Within LDA, MgZn3Te4 (magnesium zinc telluride) (No. 156) is found to have a volume of 28.2 Å³/atom.
As measured, TaPt2 (Cmcm) at ambient pressure has a volume of 15.90 Å³/atom (diffraction). intermetallic TaPt2 (No. 71) (at 3 GPa) was studied in r2SCAN, where its volume equals 15.6 Å³/atom.
NaLi3Cl3Br (No. 221) was studied in PBEsol, where its volume equals 18.8 Å³/atom.
In experiments on unstrained ZnS (16-layer polytype, P63mc), the volume is 19.78 Å³/atom (diffraction). ZnS (zinc sulfide) (No. 160) (biaxial ε∥ = +4.5%, (0001) plane) was studied in Stillinger-Weber (force field), where its volume equals 20.6 Å³/atom.
Within LDA, In5PSb4 (I-4) is found to have a volume of 31.2 Å³/atom.
Y4PAsBi2 (No. 10) was studied in HSE06, where its volume equals 27.2 Å³/atom.
Within r2SCAN, Na2ZnSnSeTe3 (No. 8) is found to have a volume of 34.0 Å³/atom.
Within r2SCAN+D3(BJ), ScGeTe3 (P-31m) is found to have a volume of 31.1 Å³/atom.